{"formula": "gold(III) oxide", "sg": "Fdd2", "xc": "RPBE", "calculated band gap [eV]": 0.88}
{"formula": "glaserite-type NaK3Se2O8", "xc": "SevenNet-0+D3(BJ) (machine-learned potential)", "G_VRH [GPa]": 18.57, "Hill-averaged Young's modulus [GPa]": 47.13, "elastic tensor component C11 [GPa]": 59.78, "elastic tensor component C12 [GPa]": 24.45, "elastic tensor component C13 [GPa]": 14.83, "elastic tensor component C33 [GPa]": 79.19}
{"formula": "ZnGeN2", "sg": "R3m", "xc": "PET-MAD-S 1.6 (machine-learned potential)", "cell volume per atom [Å³ per atom]": 11.5, "expt.": "ZnGeN2 (Pna21): volume 11.40 Å³/atom (diffraction)"}
{"formula": "ZrN", "sg": "P63/mmc", "xc": "PBEsol", "cell volume per atom [Å³ per atom]": 11.8, "expt.": "ZrN (Fm-3m): volume 11.99 Å³/atom (diffraction)"}